{"compound": "ZrVC2", "space_group": "C2/m, no. 12", "system": "+1.6% [100] uniaxial strain", "method": "DFT (r2SCAN)", "D(E) averaged from about 0.2 eV below to about 0.2 eV above EF [states/eV per atom]": 0.426, "strain-induced change in total energy [meV atom⁻¹]": 2.978, "uniaxial tensile stress (negative in compression) [GPa]": 5.340}
{"compound": "In3Al3PSb5", "space_group": "Pm, no. 6", "method": "DFT-PBEsol", "enthalpy of formation [eV atom⁻¹]": -0.1}
{"compound": "ordered Al0.75Ga0.25N", "space_group": "Pm-3m, no. 221", "method": "revPBE", "volume per atom [Å3/atom]": 9}
{"compound": "KYOS", "space_group": "Pmm2", "method": "LAK", "volume per atom [Å3/atom]": 27}
{"compound": "Ag2Cu3NiSn2", "space_group": "Pm, no. 6", "system": "(100) biaxial strain, ε = +1.5%", "method": "DFT-PBE", "D(E) averaged from about 0.2 eV below to about 0.2 eV above EF [states/eV per atom]": 0.383, "direction-averaged in-plane stress σip (positive for tension) [GPa]": 1.561}
{"compound": "TaWRu3Co3", "space_group": "P4mm, no. 99", "system": "(001) biaxial strain, ε = -1.5%", "method": "DFT (r2SCAN)", "lattice strain perpendicular to the (001) planes [%]": 1.589}
{"compound": "TaNb2PO10", "space_group": "P-4", "method": "DFT-PBEsol", "mass per unit volume [g cm⁻³]": 5.249, "average nearest-neighbor distance [Å]": 1.721, "unit cell dimension a [Å]": 6.599, "lattice constant c [Å]": 4.052, "average of the 4 shortest interatomic distances from the P site [Å]": 1.564}
{"compound": "wurtzite ZnTe", "method": "DFT (r2SCAN)", "volume per atom [Å3/atom]": 28, "expt.": "volume 27.59 Å³/atom (diffraction)"}
{"compound": "GeSiN2O", "space_group": "Cm, no. 8", "method": "GLLB-SC", "remark": "doubtful", "harmonic mean of the directional hole effective masses [m_0]": 3.221}
{"compound": "Ta6O13", "space_group": "C2/m, no. 12", "method": "SevenNet-0 (machine-learned potential)", "enthalpy of formation [eV atom⁻¹]": -2.7}
{"compound": "Al4Te2SeS", "space_group": "P3m1", "method": "PET-MAD-S 1.6+D3(BJ) (machine-learned potential)", "elastic stiffness coefficient c44 [GPa]": 9.60}
{"compound": "ordered GeS0.5Se0.25Te0.25", "space_group": "Pm, no. 6", "system": "(001) biaxial strain, ε = -2%", "method": "rev-vdW-DF2", "maximum distance from Ge to its first-shell neighbors [Å]": 2.813, "lattice strain perpendicular to the (001) planes [%]": 0.920}
{"compound": "β-Si3N4", "system": "initial space group P63/m", "method": "HSE06@PBE", "calculated VBM–CBM gap [eV]": 5.7, "expt.": "Si3N4 (amorphous): band gap 5.0 eV (approximate value)"}
{"compound": "W2MoN3", "space_group": "Immm, no. 71", "method": "DFT (LDA)", "enthalpy of formation [eV atom⁻¹]": -0.3}
{"compound": "TiPb2O6", "space_group": "C222", "method": "RPBE", "volume per atom [Å3/atom]": 25}
{"compound": "Ag3InS2", "space_group": "Ibam, no. 72", "method": "DFT-PBEsol", "enthalpy of formation [eV atom⁻¹]": 0.0}
{"compound": "Sr2HfNbO6", "space_group": "P4/mmm", "method": "SevenNet-l3i5 (machine-learned potential)", "volume per atom [Å3/atom]": 14}
{"compound": "GaAlNAs", "space_group": "P3m1, no. 156", "system": "in the GaAlNP lattice", "method": "MACE-MPA-0 (machine-learned potential)", "remark": "without LO-TO splitting", "highest-frequency Γ mode without LO–TO splitting [cm-1]": 568}
{"compound": "Nb2CN", "space_group": "C2/m", "system": "+3% uniaxial strain along [100]", "method": "DFT (r2SCAN)", "maximum distance from N to its first-shell neighbors [Å]": 2.416, "average transverse strain [%]": -0.633}
{"compound": "SrPbBr4", "space_group": "P4/nmm, no. 129", "method": "r2SCAN+D3(BJ)", "volume per atom [Å3/atom]": 32}
{"compound": "CaCdO2", "space_group": "P4/mmm, no. 123", "system": "(001) biaxial strain, ε = +3.6%", "method": "DFT (LDA)", "remark": "without LO-TO splitting", "highest-frequency Γ mode without LO–TO splitting [cm-1]": 455}
{"compound": "TiSeS", "space_group": "P-3m1, no. 164", "method": "PBE+D3(BJ)", "volume per atom [Å3/atom]": 19}
{"compound": "ordered ZnS0.5Se0.25Te0.25", "space_group": "P3m1, no. 156", "method": "PBE+D3", "remark": "doubtful: it includes the strain energy of another functional's geometry", "enthalpy of formation [eV atom⁻¹]": -0.7}
{"compound": "ordered Sn0.5Si0.5O2", "space_group": "Pc, no. 7", "method": "GLLB-SC", "remark": "doubtful", "harmonic mean of the directional hole effective masses [m_0]": 5.917}